First-principles data

compound & symmetry & system & theory & remark & result & observed \\
\hline
SrHfSi3O9 & P-6c2 & - & DFT (r2SCAN) & - & average volume per atom 13.6 A^3/atom & - \\
ordered Hg0.25Cd0.75S0.75Se0.25 & P3m1 & - & Stillinger-Weber (force field) & - & lowest zone-center optical phonon frequency (negative if imaginary) 46.91 cm-1 & - \\
TiO2 (titania) & P6_222 & - & hybrid DFT (HSE06) & - & calculated minimum vertical band gap 5.161 eV & TiO2 (anatase, I41/amd): smallest direct gap = 3.98 eV (experiment quoted from earlier work) \\
WTiGe2 & Pmm2 & -2.25% uniaxial strain along [001], other dimensions held & WC & - & density of electronic states g(E) within roughly 0.2 eV on either side of the Fermi level 0.421 states/eV per atom; mean Fermi speed 5.815 10⁵ m/s & - \\
BN & Fmm2 & +1.2% biaxial strain in the (010) plane & DFT-LDA & without LO-TO splitting & ω_max(Γ) 1351 cm-1 & unstrained BN (hexagonal, AA' stacking, P63/mmc): highest zone-centre phonon = 1367 cm⁻¹ (infrared spectroscopy) \\
cubic CsPbF3 & Pm-3m & - & DFT-LDA & - & lattice parameter along the a axis 4.718 Å; crystallographic density D_x 6.281 g/cm^3; mean nearest-neighbor separation 2.554 Å; shortest bond length from F to its first coordination sphere 2.359 Å; d_max from F to its first coordination shell 2.359 Å & a = 4.775 Å (diffraction), density = 6 g/cm³ \\
InAlO3 & Pm-3m & - & DFT-LDA & - & Poisson's ratio (Hill) 0.302; polycrystalline P-wave velocity 7.150 km/s; polycrystalline shear wave velocity 3.805 km/s; elastic-constant Debye temperature T_D 594.9 K & - \\
TaC (tantalum monocarbide) & P-62m & - & vdW-DF-cx & - & calculated E_gap 0.00 eV & - \\